Calculated properties

[HSE03] YScInN3 [I4mm, #107], +2% biaxial strain in the (100) plane, other dimensions held: theoretical lowest direct bandgap = 1.520 eV
[AM05] ordered Sn0.1Si0.4Ge0.5 [I-4m2, #119]: theoretical lowest direct bandgap = 0.239 eV
[rev-vdW-DF2] BaSrTi2O6 [Amm2, #38], -1.5% uniaxial strain along [010]: theoretical lowest direct bandgap = 2.388 eV [observed: BaSrTi2O6 (alloy, Pm-3m): smallest direct gap 3.96 eV (film, optical transmittance)]
[GGA-PBE] HfSTe, 2D sheet: theoretical lowest direct bandgap = 0.681 eV
[GGA-PBEsol] MgLu2O4 [I4/mmm], at 6 GPa: theoretical lowest direct bandgap = 3.518 eV
[GGA-PBEsol] Ga2CS [R3m], +1% uniaxial strain along [0001]: theoretical lowest direct bandgap = 1.092 eV
[DFT-LDA] NaLiSe [F-43m, #216]: theoretical lowest direct bandgap = 2.569 eV
[GGA-PBEsol] SnO2 [P3221, #154]: theoretical lowest direct bandgap = 1.735 eV [observed: SnO2 (tetragonal, P42/mnm): band gap 3.6 eV]
[HSE06@PBE] Zn3In2Si3N8 [Pm]: theoretical lowest direct bandgap = 2.002 eV
[PW91] Mg2Zn2S3Se [Amm2], +2% biaxial strain in the (100) plane, other dimensions held: theoretical lowest direct bandgap = 1.845 eV
[B3LYP] Ba3GeS4 [Pm-3m], on the lattice of Ba3SnS4: theoretical lowest direct bandgap = 2.361 eV
[non-SCC DFTB+LJ (tight binding)] BN, 2D sheet, +2.4% uniaxial strain along a shortest lattice vector, other dimensions held: theoretical lowest direct bandgap = 3.900 eV